fluorite cadmium fluoride (Fm-3m) / HSE / theoretical minimum direct band gap 5.75 eV; vs experiment: smallest direct gap = 8.4 eV